DFT results

Formula, Symmetry, Case, Method, Result, experiment
ZrB₁₂ (zirconium dodecaboride), Fm3̄m, -, DFT (PBEsol), cell parameter a 7.366 Å; crystallographic density D_x 3.672 g/cm^3; mean nearest-neighbour (NN) spacing 1.758 Å; closest atom–atom distance 1.677 Å, "a = 7.408 Å, density = 3.65 g/cm³ (cubic)"
A-type gadolinium oxide, -, "N_{O} center (4-fold site), x_N = 16.7%", DFT-LDA, cell parameter a 3.687 Å; c 5.737 Å; mean dopant–neighbour distance over the 4 closest atoms 2.235 Å; ΔV_atom/V_atom 0.220 %, -
Ge1 N2 O1 Si1, P2₁, -, DFT (PBEsol), cell parameter a 5.370 Å; b 4.987 Å; c 5.386 Å; crystallographic density D_x 3.730 g/cm^3; mean nearest-neighbour (NN) spacing 1.698 Å; conventional unit-cell parameter β 116.7 °, -
Br1 I1 Mg1, -, 2D form, DFT (PBEsol), cell parameter a 3.983 Å; out-of-plane distance between the outermost atoms 3.163 Å, -
GaAlNP, P3m1, "Sn substituting for Al (3-fold site), 1 in 8", DFT (PBEsol), cell parameter a 3.541 Å; c 11.50 Å; mean dopant–neighbour distance over the 3 closest atoms 2.290 Å; ΔV_atom/V_atom 2.771 %, -
Pb5S3Te2, R-3m, -, DFT (PBEsol), cell parameter a 4.321 Å; c 52.84 Å; crystallographic density D_x 8.090 g/cm^3; mean nearest-neighbour (NN) spacing 3.012 Å; closest atom–atom distance 2.967 Å, -
ordered PbS₀.₄Se₀.₆, C2/m, -, DFT (PBE), cell parameter a 14.38 Å; b 4.339 Å; c 10.63 Å, -
ordered Si₀.₅Ge₀.₅, Cm, "Bi_{Ge} center (site 2 of 7), substitution level 1/21", DFT (PBE), cell parameter a 6.922 Å; b 3.984 Å; c 22.94 Å; mean dopant–neighbour distance over the 4 closest atoms 2.703 Å; ΔV_atom/V_atom 1.758 %, -
Cu2InGaSe4, I-4, "Hg substituting for Ga, 1 in 4", DFT (PBE), cell parameter a 5.777 Å; c 11.70 Å; mean dopant–neighbour distance over the 4 closest atoms 2.677 Å; ΔV_atom/V_atom 1.336 %, -
GaAlSb2, R3m, "Zn substituting for Al, under +2.4% of biaxial strain in the (0001) plane ({111} on the underlying cubic axes), 1 in 7", DFT (PBEsol), cell parameter a 4.448 Å; c 20.85 Å; mean dopant–neighbour distance over the 4 closest atoms 2.636 Å; ΔV_atom/V_atom -0.693 %, -
W2C, Pbcn, -, DFT (PBEsol), cell parameter a 4.717 Å; b 6.036 Å; c 5.185 Å, "a = 4.719, b = 6.017, c = 5.181 Å (single crystal, single-crystal X-ray diffraction, on the paper's own axes)"
rock-salt TiC, Fm-3m, "N substituting for C, 1 in 16", r2SCAN meta-GGA, cell parameter a 4.327 Å; mean dopant–neighbour distance over the 6 closest atoms 2.163 Å; ΔV_atom/V_atom -0.417 %, -
Al1 Tb3, Pm3̄m, -, DFT (PBE), cell parameter a 4.740 Å; crystallographic density D_x 7.857 g/cm^3; mean nearest-neighbour (NN) spacing 3.351 Å; closest atom–atom distance 3.351 Å, -
tetragonal zirconia, -, "Nb_{Zr} center, substitution level 1/8", DFT (PBEsol), cell parameter a 3.581 Å; c 5.143 Å; mean dopant–neighbour distance over the 4 closest atoms 1.999 Å; ΔV_atom/V_atom -0.829 %, -
TlAlF₄ (thallium tetrafluoroaluminate), I4/mcm, -, DFT (PBEsol), cell parameter a 5.088 Å; c 12.70 Å, "a = 5.142, c = 12.807 Å (diffraction)"
ZrTiN2, P4/mmm, -, DFT-LDA, cell parameter a 3.096 Å; c 4.374 Å, -
Ga1 N3 Sc2, P3̄m1, "In_{Sc} center, substitution level 1/8", DFT (PBE), cell parameter a 3.168 Å; c 7.645 Å; mean dopant–neighbour distance over the 6 closest atoms 2.299 Å; ΔV_atom/V_atom 1.183 %, -
ordered Sn₀.₂Ge₀.₄Si₀.₄, R3m, "Ga_{Ge} center (next to 4 Ge), x_Ga = 8.33%", DFT (PBE), cell parameter a 4.095 Å; c 50.80 Å; mean dopant–neighbour distance over the 4 closest atoms 2.474 Å; ΔV_atom/V_atom -0.210 %, -
Pb1 S2 Zn1, R3̄m, "In_{Pb} center, -4.5% biaxial strain in the (0001) plane (indexed on the ordered cell), 1 in 8", rev-vdW-DF2, cell parameter a 3.749 Å; c 48.26 Å; mean dopant–neighbour distance over the 3 closest atoms 2.444 Å; ΔV_atom/V_atom 0.651 %, -
Al12 W1, Im3̄, "Ga_{Al} center, substitution level 1/24", r2SCAN meta-GGA, cell parameter a 7.531 Å; mean dopant–neighbour distance over the 11 closest atoms 2.818 Å; ΔV_atom/V_atom -0.041 %, -
Al5 Mo1, P1̄, -, r2SCAN meta-GGA, cell parameter a 4.904 Å; b 4.904 Å; c 9.178 Å, -
Al5 Cu1 Nb1 Ti1, P4/mmm, "Hf_{Nb} center, substitution level 1/4", r2SCAN meta-GGA, cell parameter a 3.823 Å; c 8.558 Å; mean dopant–neighbour distance over the 12 closest atoms 2.889 Å; ΔV_atom/V_atom 1.311 %, -
Hf2 Ir1 Si4 Ti1, Pm, -, r2SCAN meta-GGA, cell parameter a 5.029 Å; b 3.783 Å; c 6.561 Å; conventional unit-cell parameter β 92.17 °, -
Mo1 Ru5, P6̄m2, -, DFT-LDA, cell parameter a 2.692 Å; c 12.82 Å, -
orthorhombic calcium hydride, -, -, DFT (PBEsol), cell parameter a 5.812 Å; b 3.534 Å; c 6.688 Å, "a = 5.97, b = 3.602, c = 6.834 Å (150 K, diffraction, on the paper's own axes)"
willemite-II silicon nitride, I4̄3d, "Ga_{Si} center, x_Ga = 8.33%", DFT (PBE), cell parameter a 6.536 Å; mean dopant–neighbour distance over the 4 closest atoms 1.919 Å; ΔV_atom/V_atom 2.244 %, -
HfO2, P42/nmc, -, DFT-LDA, cell parameter a 3.527 Å; c 5.075 Å; crystallographic density D_x 11.07 g/cm^3; mean nearest-neighbour (NN) spacing 2.051 Å; closest atom–atom distance 2.051 Å, HfO2 (phase not stated): density = 10.108 g/cm³ (X-ray diffraction)
InGa3S4, P3m1, -, PBE+D3(BJ), cell parameter a 3.666 Å; c 15.67 Å, -
Heusler FeCo2Ge, Fm-3m, "Mn substituting for Co, 1 in 16", DFT (PBE), cell parameter a 5.736 Å; mean dopant–neighbour distance over the 8 closest atoms 2.475 Å; ΔV_atom/V_atom -0.103 %, -
La₂CuO₄ (lanthanum cuprate), Cmce, "N_{O} center (6-fold site), x_N = 12.5%", r2SCAN meta-GGA, cell parameter a 5.330 Å; b 13.21 Å; c 5.328 Å; mean dopant–neighbour distance over the 2 closest atoms 1.864 Å; ΔV_atom/V_atom -1.586 %, -
cubic titanium hydride, -, -, DFT (PBE), cell parameter a 4.422 Å, a = 4.448 Å (CaF2 type)
Nb1 S3 Te1 W1, P3m1, "As_{S} center (site 3 of 3), x_As = 8.33%", PBE+D3(BJ), cell parameter a 3.294 Å; c 12.45 Å; mean dopant–neighbour distance over the 3 closest atoms 2.563 Å; ΔV_atom/V_atom 1.626 %, -